First-principles data

Task: estimate the r2SCAN+U result for LiCuFeAlO4 (P3m1) (remark: the magnetic order is undecided).
Answer: maximum magnetic moment on an individual atom 3.96 μ_B, μ_0M_s 0.76 T and energy change from FM to the most stable non-FM ordering 0.0 meV per magnetic atom

Q: What does r2SCAN give for LiFe₂Ga₄ (P4/mmm)?
A: The net spin moment is 0.0 μB per atom.

Task: estimate the r2SCAN result for CoMnN₂ (I-42d).
Answer: theoretical density 5.74 g/cm^3, energy relative to the most stable decomposition products 52 meV/atom, energy of cohesion 4.63 eV/atom and electronic density of states at the Fermi level N(EF) 0.27 per eV per atom

Task: estimate the r2SCAN+U result for NaNiO₂ (Pna2₁).
Answer: maximum magnetic moment on an individual atom 1.84 μ_B, μ_0M_s 0.00 T and energy change from FM to the most stable non-FM ordering -141 meV per magnetic atom
In experiments on NaNiO2 (monoclinic Jahn-Teller distorted layered structure, C2/m), the ordered moment is 1 μB (powder, for Ni, neutron diffraction).

Q: What does HSE06, with r2SCAN's spin-orbit correction give for PbMgO₃ (R3c) (light: lamp, lifetime: 1, gap: HSE06, bands: semilocal)?
A: The calculated energy gap of the cell's light-absorbing material is 2.07 eV.

Q: What does r2SCAN give for CuTi₂S₄ (Pm) (remark: the magnetic order is undecided)?
A: The maximum magnetic moment on an individual atom is 0.40 μ_B, the μ_0M_s is 0.09 T, the abs((N_↑ − N_↓)/(N_↑ + N_↓)) at EF is 84 % and the energy change from FM to the most stable non-FM ordering is -0.1 meV per magnetic atom.

Task: estimate the r2SCAN result for HfAgIn (F-43m).
Answer: theoretical density 10.05 g/cm^3, energy relative to the most stable decomposition products 141 meV/atom, energy of cohesion 3.93 eV/atom and electronic density of states at the Fermi level N(EF) 0.06 per eV per atom

Q: What does r2SCAN+U give for Mg4VO5 (I4/mmm)?
A: The net spin moment is 0.0 μB per atom.

Q: What does r2SCAN give for Al₂C (I4₁/amd)?
A: The theoretical density is 3.02 g/cm^3, the energy relative to the most stable decomposition products is 303 meV/atom, the energy of cohesion is 4.80 eV/atom and the electronic density of states at the Fermi level N(EF) is 0.02 per eV per atom.

Q: What does r2SCAN give for Sc₂GaB₂ (Cmmm)?
A: The formation energy is -0.7 eV/atom.

Q: What does r2SCAN give for Mn2FeZn (P4/mmm)?
A: The maximum magnetic moment on an individual atom is 3.64 μ_B, the μ_0M_s is 2.12 T, the abs((N_↑ − N_↓)/(N_↑ + N_↓)) at EF is 49 % and the energy change from FM to the most stable non-FM ordering is 12 meV per magnetic atom.

Task: estimate the r2SCAN+rVV10 result for ZnGaSnSb3 (R3m).
Answer: calculated bandgap energy 0.0 eV